First-principles data

Q: What does DFT (PBE) give for SnSi$_2$ [C2/m]?
A: The V/N is 25.0 Å³ per atom.

Q: What does r2SCAN meta-GGA give for rhombohedral perovskite LaAlO$_3$ (ε$_{biax}$ = +3% in the (0001) plane)?
A: The V/N is 11.4 Å³ per atom.
Experiment gives unstrained LaAlO3 (R-3c) a volume of 11.05 Å³/atom (diffraction).